{"formula": "ZnAs2", "sg": "I4122", "observed": "ZnAs2 (P21/c): formation enthalpy = -73.61 kJ/mol (emf of a molten-salt cell)", "xc": "SCAN", "E_f [eV per atom]": -0.11}
{"formula": "MgBa2Te2F2", "sg": "P-4m2, #115", "xc": "DFT (PBEsol)", "εs": 11.2}
{"formula": "YAlGe", "sg": "P21/m", "xc": "HSE06 hybrid DFT", "mean density of states in a window of roughly ±0.4 eV centred on EF [states/eV per atom]": 0.247, "maximum phonon frequency at Γ (simulation cell) [cm⁻¹]": 309.5}
{"formula": "AlSr2O3H", "sg": "I4mm, #107", "xc": "DFT (PBEsol)", "εs": 11.9}
{"formula": "ordered Mg0.5Zn0.5BeSe2", "sg": "I-4, #82", "xc": "DFT-LDA", "calculated band gap [eV]": 2.52}
{"formula": "CuGeSbTe", "sg": "R3m, #160", "case": "+3.6% shear deformation between [0001] and [11-20]", "xc": "HSE06 hybrid DFT", "calculated band gap [eV]": 0.00}
{"formula": "KZnHgAlS4", "sg": "C2", "xc": "r2SCAN+D3(BJ)+SOC", "cell volume per atom [Å³/atom]": 23.1}
{"formula": "VSi2", "sg": "Fddd", "case": "-1.5% biaxial strain in the (100) plane, other dimensions held", "xc": "r2SCAN meta-GGA", "mean NN distance [Å]": 2.427, "smallest first-neighbour distance of vanadium [Å]": 2.448, "largest V–ligand distance in the first coordination shell [Å]": 2.653}
{"formula": "ZnPbMg2Se4", "sg": "I-42m, #121", "xc": "mBEEF", "harmonic average of the effective mass of holes over crystal directions [m_0]": 0.808}
{"formula": "Cu3AsS4", "sg": "P-43m, #215", "case": "(111) biaxial strain, ε = +3%", "observed": "unstrained Cu3AsS4 (Pmn21): volume = 18.46 Å³/atom (diffraction)", "xc": "HSE06 hybrid DFT", "cell volume per atom [Å³/atom]": 19.2}
{"formula": "InHgAt4", "sg": "I-4, #82", "xc": "r2SCAN+SOC", "mean density of states in a window of roughly ±0.2 eV centred on EF [states/eV per atom]": 0.527}
{"formula": "Ga6InAs5Sb2", "sg": "Imm2, #44", "case": "(001) biaxial strain, ε = -1%", "xc": "r2SCAN meta-GGA", "largest As–ligand distance in the first coordination shell [Å]": 2.612, "strain component in the direction normal to (001) [%]": 0.883}
{"formula": "Al2GaYN4", "sg": "Pmm2, #25", "xc": "DD-r2SCANH", "calculated band gap [eV]": 3.54}
{"formula": "YLa3O6", "sg": "P3m1, #156", "xc": "optB88-vdW", "calculated direct gap Eg,dir [eV]": 3.969}
{"formula": "ScLiI4", "sg": "P2/m, #10", "xc": "HSE06+D3", "cell volume per atom [Å³/atom]": 35.5}
{"formula": "ordered Ga0.75Al0.25P0.5As0.5", "sg": "R3m, #160", "xc": "SG4", "calculated band gap [eV]": 1.12}
{"formula": "A-type La2O3", "observed": "refractive index = 1.89 (at 2000 nm)", "xc": "HSE06+BSE", "remark": "doubtful", "EB of the lowest-lying direct exciton [eV]": 0.488, "n_BSE(589 nm)": 2.211}
{"formula": "ordered AlP0.25As0.5Sb0.25", "sg": "P-42m, #111", "case": "under uniaxial strain of +2.4% in the [110] direction", "xc": "r2SCAN meta-GGA", "average strain perpendicular to the loading direction [%]": -0.594}
{"formula": "Al2Y", "sg": "P6/mmm, #191", "case": "+2% biaxial (0001) strain at constant perpendicular cell length", "xc": "r2SCAN meta-GGA", "mean NN distance [Å]": 2.841, "smallest first-neighbour distance of yttrium [Å]": 3.205, "largest Y–ligand distance in the first coordination shell [Å]": 3.580}
{"formula": "InSc2La", "sg": "P4/mmm, #123", "xc": "r2SCAN meta-GGA", "remark": "without LO-TO splitting", "highest optical phonon frequency at Γ [cm⁻¹]": 187}
{"formula": "VTi2B6", "sg": "P6/mmm, #191", "xc": "DFT (PBEsol)", "softest optical mode frequency at q = 0 (negative if unstable) [cm⁻¹]": 314.2, "ab-plane electron-phonon resistivity at 300 K [uOhm cm]": 6.384, "phonon-limited electrical resistivity ρc at 300 K [uOhm cm]": 6.162, "total EPC strength λ": 0.219, "average distance an electron travels between collisions at 300 K [nm]": 16.77}
{"formula": "GaAlP2", "sg": "I-42d", "case": "+3% biaxial strain in the (001) plane", "xc": "MACE-MPA-0 (machine-learned potential)", "strain energy per atom [meV atom⁻¹]": 13.00, "mean biaxial stress (tension positive) [GPa]": 3.283}
{"formula": "Ga3Ti4Si5", "sg": "Cm, #8", "xc": "DFT (PBEsol)", "mean density of states in a window of roughly ±0.4 eV centred on EF [states/eV per atom]": 0.442, "Voigt–Reuss–Hill shear modulus [GPa]": 97.16, "Hill-averaged Young's modulus [GPa]": 233.7, "polycrystalline Poisson's ratio ν (Hill average)": 0.203, "polycrystalline longitudinal elastic wave velocity vl [km s⁻¹]": 7.117, "speed of sound (shear waves, polycrystal) [km s⁻¹]": 4.345}
{"formula": "HfTiZr2S6Se2", "sg": "Cm", "xc": "HSE06+D3", "average nearest-neighbor distance around Hf (CN = 6) [Å]": 2.565, "average nearest-neighbor distance around Ti (CN = 6) [Å]": 2.485}